Simulation summary

Calculations on triphylite (lithium iron phosphate) with r2SCAN+U yield a largest atomic moment of 3.46 μB, a magnetisation of 0.00 T and a lead of parallel spins over the best other order of -12.7 meV per magnetic atom. In experiments on it, the ordered moment is 3.93 μB (olivine, single crystal, for Fe, 10 K, single-crystal neutron diffraction) and the saturation moment per atom is 0.6286 μB (orthorhombic olivine, single crystal, in a saturating field, 5 K, pulsed-field magnetization).

Calculations on TaHS2 in Cm with r2SCAN+D3 yield a density of 6.74 g/cm³ and an energy above competing phases of 58 meV/atom.

Calculations on Ta4VAs4P in P63/mmc with r²SCAN yield a density of 10.89 g/cm³, an energy above competing phases of 12 meV/atom, a cohesive energy of 5.84 eV/atom and a states at Fermi level of 0.16 per eV per atom.

Calculations on LiNiFeO4 in P2/m with r²SCAN yield a magnetic moment of 0.0 μB/atom.

With r2SCANh, we obtain for MgZnS2 in I-42d a formation energy of -1.3 eV/atom.

With HSE, we obtain for Co2O2(SO4)·3H2O in Cc a computed band gap of 4.0 eV.

Calculations on silver(II,III) oxide (Ag3O4) in Fm-3m with GGA-PBE yield a shear modulus of 18 GPa and a Young's modulus of 50 GPa.

Calculations on MnBrCl in Pmn21 (transition: Néel) with r2SCAN+U linear response yield a Curie-Weiss temperature by linear response of -104 K and a magnon speed by linear response of 5.5 km/s.

With r²SCAN, we obtain for ZrTa2O6 in P42/mnm a density of 8.35 g/cm³ and a cohesive energy of 7.36 eV/atom.

With r2SCAN+U, we obtain for rubidium uranate (Rb2UO4) in I4/mmm a density of 5.91 g/cm³ and an energy above competing phases of -94 meV/atom.

Calculations on NpZn2Si2 in I4/mmm with GGA-PBE yield a formation energy of -0.2 eV/atom.

Calculations on NbIrSb in F-43m with GGA-PBE yield a formation energy of -0.3 eV/atom.

Calculations on LiBO2 in I-42d with PBE0 yield a magnetic moment of 0.0 μB/atom.

Calculations on B-tantalum pentoxide with HSE yield a volume of 12 Å³/atom. Measurements on Ta2O5 (Pmmm) find a volume of 12.73 Å³/atom (diffraction).

Calculations on MgGe2Se3 in P-3m1 with a fit to the RPA's screening (on r2SCAN's bands) yield an inverse range of the screening of 1.22 Å⁻¹.

With r²SCAN, we obtain for mixed-valence perovskite CsAuI3 a volume of 43 Å³/atom. As measured, it has a volume of 41.49 Å³/atom (297 K, diffraction).

Calculations on LiCrPO4 in Pnma with r2SCAN+U yield a magnetic moment of 0.0 μB/atom.

With G0W0 from r2SCAN, we obtain for RbBF4 in R3m (start: r²SCAN) a least direct gap by G0W0 from r2SCAN of 13.42 eV and an excess of the least direct gap over the band gap by G0W0 from r2SCAN of 0.15 eV.

Calculations on NaAs in P21/c with r²SCAN yield a formation energy of -0.5 eV/atom. Experimentally, NaAs (P212121) has a formation enthalpy of -96.2 kJ/mol (single crystal, 298.15 K).

Calculations on KAuS in Cmcm with HSEsol yield a volume of 27 Å³/atom. Experimentally, it has a volume of 26.89 Å³/atom (diffraction).

With r2SCAN+rVV10, we obtain for Li3(TeO3)(OH) in P-3m1 a formation energy of -1.7 eV/atom.

Calculations on As2Te in P2/c with r2SCAN+D4 yield a computed least direct gap of 0.62 eV.

With r²SCAN, we obtain for BaMn2As2 in I4/mmm a density of 5.64 g/cm³ and a cohesive energy of 3.84 eV/atom.

With r2SCAN+rVV10, we obtain for cesium hexafluorotantalate (CsTaF6) in R-3 a magnetic moment of 0.0 μB/atom.

With r²SCAN, we obtain for Ti2Cd5Al2B2 in P-6m2 a volume of 17 Å³/atom.

Calculations on LiCoPd2 in Fm-3m with r²SCAN yield a largest atomic moment of 2.25 μB, a magnetisation of 0.00 T, a size of the spin polarisation at Fermi level of 0.0 % and a lead of parallel spins over the best other order of -146 meV per magnetic atom.

With r2SCAN+rVV10, we obtain for SrP in P-62m a density of 3.50 g/cm³, an energy above competing phases of -19 meV/atom and a cohesive energy of 4.00 eV/atom.

Calculations on Sc3AlO6 in R-3 with r²SCAN yield a density of 3.90 g/cm³, an energy above competing phases of -1 meV/atom and a cohesive energy of 6.99 eV/atom.

With the learned potential PET-MAD, at its own relaxed structure and not DFT's, we obtain for PdZr3S4Cl2 in P21/m a volume, as a learned potential alone relaxes it of 22.35 Å³ per atom, a formation energy, as a learned potential alone relaxes it of -1.671 eV per atom and an energy above rivals, as a learned potential alone relaxes it of 93 meV per atom.

Calculations on LiTiO2 in Fd-3m (no spin) with r2SCAN+U yield a formation energy of -2.8 eV/atom.

Calculations on Mn3Sb2Te in Cmcm with r²SCAN yield a density of 6.51 g/cm³, an energy above competing phases of 70 meV/atom, a cohesive energy of 3.12 eV/atom and a states at Fermi level of 0.44 per eV per atom.

With r²SCAN, we obtain for YFe5Pt4 in Cmmm a formation energy of -0.4 eV/atom.